Computed values

When Pb2CdS2Se (space group P3m1) is calculated with DFT (PBEsol), the lattice constant a is 4.112 Å, the lattice constant c is 10.04 Å, the density is 7.571 g/cm³ and the mean distance to the nearest neighbour is 2.854 Å.
We ran DFT (r2SCAN) on PbTiSrBaO₆ (space group Pmm2, #25) and found that its lattice constant a is 5.739 Å, its lattice constant b is 5.774 Å, its lattice constant c is 4.253 Å, its density is 6.786 g/cm³, its mean distance to the nearest neighbour is 2.112 Å and its shortest distance from Ba to its first shell of neighbours is 2.848 Å.
When CuAu₂Zr₆ (space group C2/m, #12) is calculated with SevenNet-0 (machine-learned potential), the bulk modulus is 112 GPa.
We ran DFT (PBE) on FeCoPt2 (space group F-43m) and found that its energy of formation is 0.03 eV per atom.
When InAlGaScO₆ (space group R3, #146) is calculated with SevenNet-0+D3(BJ) (machine-learned potential), the volume is 10.7 Å³ per atom.
We ran DFT (PBEsol) on WZ InP (-1% isotropic strain within the (112̄0) plane) and found that its strain normal to the (11-20) plane is 0.800 %.
We ran AM05 on Pd₃Pt₃Sb₂ (space group I4̄m2, #119) (remark: doubtful: it includes the strain energy of another functional's geometry) and found that its energy of formation is -0.33 eV per atom.
We ran PET-OMat-S (machine-learned potential) on BiGaNi₆ (space group Pmm2, #25) and found that its volume is 12.7 Å³ per atom.
When TiW₂HfO₈ (space group Cmm2, #35) (-0.75% isotropic strain within the (001) plane) is calculated with DFT (PBE), the volume is 11.6 Å³ per atom.
We ran DFT (r2SCAN) on Al2Cu (space group I4/mmm) (at 12 GPa) and found that its density of states within about 0.2 eV of the Fermi level is 0.349 states/eV per atom.
We ran DFT (r2SCAN) on Nb2VRe (space group P2/m) and found that its density of states within about 0.2 eV of the Fermi level is 0.741 states/eV per atom and its mean Fermi velocity is 5.140 10⁵ m/s.
When NbZrSr₂O₆ (space group I4/m, #87) (-1.2% isotropic strain within the (100) plane) is calculated with DFT-LDA, the volume is 12.9 Å³ per atom.
When VTi₇ (space group P6̄m2, #187) (+2% isotropic strain within the (0001) plane) is calculated with DFT (PBEsol), the density of states within about 0.2 eV of the Fermi level is 1.381 states/eV per atom, the energy relative to the unstrained cell is 5.072 meV/atom and the mean in-plane stress, positive in tension is 2.973 GPa.
When rock-salt MgO is calculated with LDA+U, the volume is 9.0 Å³ per atom. Experiment gives it a volume of 9.34 Å³/atom (296 K, diffraction).
When Ni₃PtTi₄Si₄ (space group Pm, #6) (+1.2% isotropic strain within the (001) plane) is calculated with vdW-DF-cx (remark: doubtful: the average over energy may be far from the value at the Fermi level itself, and can even change the other way), the density of states within about 0.4 eV of the Fermi level is 0.533 states/eV per atom.
When NbZrHf₂O₈ (space group Pmm2, #25) (+0.75% [100] uniaxial strain) is calculated with DFT (PBE) (remark: doubtful), the density of states within about 0.4 eV of the Fermi level is 0.259 states/eV per atom.